DD-PBE0 run on ZrSn2PtS8 (P3m1) finished: computed direct gap Eg,dir = 1.820 eV
r2SCANh run on Ga5C3N (P6_3mc), constrained to the Al5C3N lattice finished: computed direct gap Eg,dir = 1.635 eV
TM run on BaAgLiSe2 (Cmme) finished: computed direct gap Eg,dir = 1.514 eV
mBEEF run on wurtzite BP (P63mc), +2.25% shear strain between [1-100] and [11-20] finished: computed direct gap Eg,dir = 2.802 eV [measured: BP (F-43m): smallest direct gap = 4.25 eV (film, photo- and electroreflectance)]